DFT results

B₆N₅As (space group R32, #155) (external pressure of 4.5 GPa) was studied in HSE06@PBE, where its computed band gap equals 2.3 eV. Lu₂In₃Sn₃ (space group Pmm2, #25) was studied in LAK, where its computed band gap equals 0.0 eV. 4H-ZnS (space group P6₃mc, #186) (-0.8% (101̄0) biaxial strain) was studied in DFT (LDA), where its computed band gap equals 2.4 eV. Measurements on unstrained ZnS (4H, P63mc) find a band gap of 3.85 eV. Within HSE06+D3(BJ), B-Nb₂O₅ (space group C2/c, #15) (under uniaxial strain of +0.8% in the [010] direction) is found to have a computed band gap of 4.1 eV. Measurements on unstrained Nb2O5 (U3O8 type) find a band gap of 3.3 eV. GeZrO₃ (space group Pnma, #62) was studied in DFT-r2SCAN, where its computed band gap equals 2.4 eV. Within DFT-PBE, AgBiO₂ (space group P4mm, #99) (remark: doubtful: so small a gap may close between the k-points) is found to have a computed band gap of 0.0 eV. Within GFN1-xTB (tight binding), 3R-MoSe₂ (+1% (0001) biaxial strain) (remark: doubtful: it relaxed to a cell whose proportions differ from the given one's by over 8%) is found to have a computed band gap of 0.9 eV. Experimentally, MoSe2 (R3m) has an optical gap of 1.54 eV (nanostructure, 1 layer, photoluminescence). Within DFT-HSE06, ordered Hf₀.₅Zr₀.₂₅Ti₀.₂₅O₂ (space group C222, #21) (under uniaxial strain of +1.6% in the [001] direction) is found to have a computed band gap of 4.5 eV.